First-principles data

At the HSE06+D3 level, sulvanite Cu3NbSe4 in P-43m shows a volume of 21.5 Å³/atom.

At the PBE+D3 level, Y2Fe14B in P42/mnm shows a spin moment of Y of 0.21 μB, a spin moment of Fe of 2.68 μB and a spin moment of B of 0.15 μB. In experiments on it, the ordered moment is 2.32 μB (for Fe, average over Fe sites, neutron diffraction).

According to HSE06 with spin-orbit coupling, tetragonal CsAuBr3 perovskite (r2SCAN+rVV10 optimized structure) has a calculated band gap of 0.73 eV. Measurements on CsAuBr3 (I4/mmm) find an optical gap of 1.6 eV (distorted perovskite, optical reflectivity).

At the r2SCANh level, tiemannite (mercury(II) selenide) (remark: without LO-TO splitting) shows a top optical phonon of 117 cm-1. Measurements on it find a highest zone-centre phonon of 132 cm⁻¹ (far-infrared reflectivity).

According to PBE+U, MnSiO3 in P21/c has a lattice constant a of 9.711 Å, a lattice constant b of 9.410 Å, a lattice constant c of 5.434 Å and a cell angle β of 101.73 degrees.

According to BLYP, zinc-blende ZnS in F-43m has a longitudinal speed of sound of 5.23 km/s, a transverse speed of sound of 2.93 km/s and a Debye temperature of 347 K. Experiment gives it a longitudinal speed of sound of 5.51 km/s (β), a transverse speed of sound of 2.56 km/s (sphalerite, mean value for mineral) and a Debye temperature of 315 K (cubic, 300 K).

At the r2SCAN0 level, Cs5 P5 Se12 in P-4 shows a calculated band gap of 3.20 eV. When it is measured, the optical gap is 2.17 eV (approximate, absorption edge).

According to LAK, ZnSO4·7H2O in P212121 has a volume of 8.8 Å³/atom.

At the r2SCAN+rVV10 level, Ga4 Ge1 Pb4 S12 in P-421c shows a cohesive energy of 3.86 eV per atom.

At the r2SCAN+D4 level, 3R-copper(I) ferrite (remark: the highest of several in any direction; with HSE06's ε∞) shows a LO phonon at Γ of 713 cm⁻¹.

According to PBE0, TeI4 in I41/amd has an energy of formation of -0.12 eV/atom. As measured, TeI4 (phase not stated) has a formation enthalpy of -45.18 kJ/mol (298.15 K, vapour pressure).

At the r2SCAN0 level, aurous iodide (AuI) in P42/ncm shows a calculated least direct gap of 4.12 eV.